Computed values

Formula; Symmetry; Case; Theory; Remark; Result; experimental value
NaGa4; I4/mmm; -1.2% biaxial strain in the (001) plane; DFT (PBEsol); doubtful; volume 19.5 Å³/atom; unstrained NaGa4 (I4/mmm): volume = 19.96 Å³/atom (diffraction)
TiNbO4; P21; -; DFT (r2SCAN); doubtful: it includes the strain energy of another functional's geometry; formation energy -3.02 eV/atom; -
GeSiO4; Cmmm; +1.6% uniaxial strain along [100], other dimensions held; revPBE+D3(BJ); -; mean electron effective mass 0.34 m_e; -
Ba2BiNbO6; Pmm2; -; DFT (r2SCAN); doubtful; mean electron effective mass 1.57 m_e; -
LiScS2; P3m1; -; SevenNet-l3i5 (machine-learned potential); -; formation energy -1.57 eV/atom; -
GaAlP2; P-4m2; +3% [100] uniaxial strain; WC; -; volume 20.6 Å³/atom; -
AlN; P-6m2; -; DFT (PBEsol); -; "density 3.844 g/cm³; mean distance to the nearest neighbour 2.074 Å; lattice constant a 2.820 Å; lattice constant c 2.571 Å; shortest distance from Al to another atom 2.074 Å"; AlN (hexagonal, P63mc): density = 3.26 g/cm³ (theoretical)
rutile (TiO2); -; ε = +2% along [001], all other strain components zero; GW (G0W0@PBE); doubtful: the step to a band edge, which was taken from another method's bands, may not hold here; calculated band gap 2.98 eV; unstrained TiO2 (rutile, P42/mnm): band gap = 3.05 eV (crystalline)
HfSn2S3Se3; Cm; -; optB88-vdW; -; formation energy -0.74 eV/atom; -
Li2Pd; P6/mmm; -; PET-MAD-S 1.6 (machine-learned potential); -; formation energy -0.35 eV/atom; -
BaFe4Sb12; Im-3; -; r2SCAN+rVV10; -; largest spin moment on one atom 0.845 μB; -
MgZn2O3; P3m1; -; DFT (PBEsol); -; mean electron effective mass 0.22 m_e; -